First-principles data

crystal  space group  case  theory  result  experimental value
AlGa2ScN4  P-42m  under 16 GPa  PBEsol  static dielectric constant 10.0  -
MoS2  -  two-dimensional structure, both in-plane lattice constants changed by +1.2%  LDA  electron affinity 4.37 eV  -
hexagonal WSi2  P6222  +2.25% biaxial strain in the (10-10) plane, other dimensions held  LDA  calculated band gap 0.00 eV  WSi2 (hexagonal, P6222): band gap 0.4 eV (film, thermal gap from intrinsic region above 800 K, metastable phase, sheet resistivity vs temperature)
ZrHfN2  P-6m2  -  PET-OMat-S (machine-learned potential)  volume 12.2 Å³ per atom  -
GeSi5  P3m1  -  PET-MAD-S 1.6 (machine-learned potential)  elastic constant C44 47.96 GPa  -
ReWSTe3  P3m1  -  rev-vdW-DF2  calculated band gap 0.00 eV  -
ReVS4  P-3m1  biaxially strained by +1% in the (0001) plane  optB88-vdW  density of states within about 0.4 eV of the Fermi level 0.683 states/eV per atom; spin polarisation near the Fermi level -7.93 %; largest spin moment on one atom 0.651 μB  -
zinc-blende AlP  F-43m  -  PW91  calculated band gap 1.64 eV  band gap 2.5 eV (4 K, excitonic edge of the indirect gap)